Simulation summary

DFT (PBE) predicts that CrHI in P6₃/mmc, No. 194 (on the lattice of VHI) has a mean distance to the nearest neighbour of 2.115 Å and a mean distance from the Cr site to its 2 nearest neighbours of 1.787 Å.
MACE-MPA-0 (machine-learned potential) predicts that Si₅Sn in P6̄m2, No. 187 has a formation energy of 0.10 eV per atom.
LAK gives a nanosheet of ordered Mo₀.₅W₀.₅S₂ (+4.5% uniaxial strain in its plane, at right angles to a shortest lattice vector, other dimensions held) an ionization energy of 5.92 eV.
DFT (PBEsol) gives As₃GaIn₅Sb₃ in Cm, No. 8 a mean distance from the Sb site to its 4 nearest neighbours of 2.788 Å.
PET-OMat-S (machine-learned potential) predicts that Sn2Ge2SeTe3 in Cm (+1.6% uniaxial strain along [001], other dimensions held) has an energy relative to the unstrained cell of 1.002 meV/atom and a uniaxial stress, positive in tension of 0.676 GPa.
PET-OMat-S (machine-learned potential) predicts that rhombohedral AlBiO₃ in R3c, No. 161 (at 5 GPa) has a volume of 11.0 Å³ per atom.
DFT (PBE) gives FeB4 in Pnnm (at 2.5 GPa) a calculated band gap of 0.00 eV. Measurements on FeB4 (Pnnm) at ambient pressure find a band gap of 0 eV (a metal, no gap).
PBE+D3(BJ) gives vacancy-ordered double perovskite cesium tin(IV) iodide a lowest optical phonon at the zone centre (negative if imaginary) of 12.07 cm⁻¹.
r2SCAN meta-GGA predicts that CGe₃Si₆Sn₂ in Cm, No. 8 has a shortest distance from Ge to its first shell of neighbours of 2.053 Å and a longest distance from Ge to its first shell of neighbours of 2.429 Å.
DFT (PBEsol) gives BiLuPt in P4̄3m, No. 215 a density of 12.87 g/cm³, a mean distance to the nearest neighbour of 2.848 Å and a lattice constant a of 6.686 Å.
SevenNet-0 (machine-learned potential) predicts that Tl2PBr in P4/mmm has a shear modulus (Hill average) of 7.50 GPa, a Young's modulus (Hill average) of 21.25 GPa, an elastic constant C11 of 51.66 GPa, an elastic constant C12 of 27.97 GPa, an elastic constant C13 of 48.44 GPa and an elastic constant C33 of 77.95 GPa.
HSE06@PBE gives Ge₆Si₅Sn in C2, No. 5 (+1% uniaxial strain along [010]) a calculated smallest direct gap of 1.014 eV.
DFT (PBEsol) gives BrCsI₂Sn perovskite in P4/mmm, No. 123 (+1.5% biaxial strain in the (001) plane, other dimensions held) a mean in-plane stress, positive in tension of 0.691 GPa.
DFT (PBE) gives ordered Ba₀.₅Ca₀.₅TiO₃ in Fm3̄m, No. 225 (+2.4% biaxial strain in the (001) plane) a calculated band gap of 1.76 eV.
PET-OMAD-S (machine-learned potential) gives vysotskite (palladium sulfide) a volume of 16.9 Å³ per atom. In experiments on PdS (P42/m), the volume is 17.08 Å³/atom (diffraction).
DFT-LDA gives a nanosheet of BiGa₂SbTe₆ (+1.5% biaxial strain in its plane) (remark: doubtful) an electron affinity of 4.69 eV.